Cd4GeSe6 (Cc): calculated and measured properties

### Band gap
| source | value | notes |
|---|---|---|
| lab | 1.77 eV | single crystal, direct, photocurrent quantum yield spectra |
| hybrid DFT (HSE06) | 1.66 eV | calculated |
| G0W0 with spin-orbit coupling | 1.87 eV | calculated |
| DFT (r2SCAN) | 1.22 eV | calculated |
| r2SCAN+rVV10 | 1.18 eV | calculated |
| HSEsol | 1.58 eV | calculated |
| DD-r2SCANH with spin-orbit coupling | 1.92 eV | calculated |

### Density
| source | value | notes |
|---|---|---|
| lab | 5.75 g/cm³ | monoclinic, calculated from X-ray cell |
| lab | 5.57 g/cm³ | monoclinic, directly measured density |
| r2SCAN+rVV10 | 5.69 g/cm³ | calculated |
| DFT (r2SCAN) | 5.54 g/cm³ | calculated |
| HSEsol | 5.75 g/cm³ | calculated |

### Volume
| source | value | notes |
|---|---|---|
| lab | 26.27 Å³/atom | 293 K, diffraction |
| DFT (r2SCAN) | 27.13 Å³/atom | calculated |
| HSEsol | 26.13 Å³/atom | calculated |
| r2SCAN+rVV10 | 26.42 Å³/atom | calculated |